First-principles data

* wurtzite boron phosphide [P6₃mc], -2.4% isotropic strain within the (112̄0) plane: SevenNet-0 (machine-learned potential) mean atomic volume 11.4 Å3/atom; vs experiment: unstrained BP (F-43m): volume = 11.68 Å³/atom (diffraction)
* Al₂Cu [Immm]: PET-OMat-S (machine-learned potential) mean atomic volume 14.6 Å3/atom; vs experiment: Al2Cu (I4/mcm): volume = 14.96 Å³/atom (diffraction)
* indium phosphide: LDA mean atomic volume 24.7 Å3/atom; vs experiment: volume = 25.03 Å³/atom (diffraction)
* beryllium carbide [Fm3̄m], +1.6% [111] uniaxial strain: optB86b-vdW mean atomic volume 6.9 Å3/atom; vs experiment: unstrained Be2C (Fm-3m): volume = 6.77 Å³/atom (diffraction)
* CaCN2 [R-3m], +1.6% biaxial strain in the (0001) plane: PBEsol mean atomic volume 14.6 Å3/atom; vs experiment: unstrained CaCN2 (R-3m): volume = 14.54 Å³/atom (diffraction)
* LiPd₂Sn [Fm3̄m]: optB88-vdW mean atomic volume 16.5 Å3/atom; vs experiment: volume = 15.36 Å³/atom (diffraction)
* ZnSiN2 [R-3m], -1.6% biaxial strain in the (0001) plane: PBEsol mean atomic volume 8.3 Å3/atom
* ZrNbC₂ [P4/mmm], superlattice period 1 + 1: MACE-MPA-0 (machine-learned potential) mean atomic volume 12.2 Å3/atom
* fluorite-type barium fluoride: r²SCAN mean atomic volume 19.9 Å3/atom; vs experiment: volume = 19.86 Å³/atom (diffraction)
* gold, external pressure of 12 GPa: EAM (force field) mean atomic volume 15.9 Å3/atom; vs experiment: Au (Fm-3m) at ambient pressure: volume = 16.96 Å³/atom (diffraction)
* Ti₂TaC₂N [P3̄m1]: PET-OMAD-S (machine-learned potential) mean atomic volume 10.1 Å3/atom
* CaSnF6 [Fm-3m]: PET-MAD-S 1.6 (machine-learned potential) mean atomic volume 18.7 Å3/atom
* MgZnTe2 [P-4m2], +0.5% biaxial strain in the (001) plane: PET-OMAD-S (machine-learned potential) mean atomic volume 30.7 Å3/atom
* gamma-ZrH [P42/mmc]: r²SCAN mean atomic volume 13.1 Å3/atom; vs experiment: volume = 13.01 Å³/atom (diffraction)
* LaIrSi₃ [I4mm], -1% isotropic strain within the (001) plane: PW91 mean atomic volume 18.2 Å3/atom; vs experiment: unstrained LaIrSi3 (I4mm): volume = 17.99 Å³/atom (diffraction)
* LaCu₂ [P6/mmm], external pressure of 2.5 GPa: PBEsol mean atomic volume 19.1 Å3/atom; vs experiment: LaCu2 (P6/mmm) at ambient pressure: volume = 20.81 Å³/atom (diffraction)
* antifluorite sodium sulfide, -1% isotropic strain within the (001) plane: vdW-DF mean atomic volume 24.1 Å3/atom; vs experiment: unstrained Na2S (Fm-3m): volume = 23.39 Å³/atom (diffraction)
* Al2AsSb [P-4m2], at 4 GPa: PET-OMat-S (machine-learned potential) mean atomic volume 25.2 Å3/atom
* nickel monoboride [Cmcm], -2.4% isotropic strain within the (100) plane: r²SCAN mean atomic volume 7.7 Å3/atom; vs experiment: unstrained NiB (Cmcm): volume = 8.02 Å³/atom (diffraction)
* ordered Al₀.₅Ga₀.₅Sb [P4̄m2]: PBEsol mean atomic volume 29.0 Å3/atom
* ZrTaC2 [P4/nmm], 2 + 2 superlattice: PET-OMat-S (machine-learned potential) mean atomic volume 12.1 Å3/atom
* hexagonal close-packed osmium: r²SCAN mean atomic volume 14.0 Å3/atom; vs experiment: volume = 13.98 Å³/atom (diffraction)
* ordered Mg₀.₇₅Zn₀.₂₅O [Cm]: PBE mean atomic volume 12.2 Å3/atom
* Ti₂VCN₂ [P3m1]: PET-MAD-S 1.6 (machine-learned potential) mean atomic volume 9.4 Å3/atom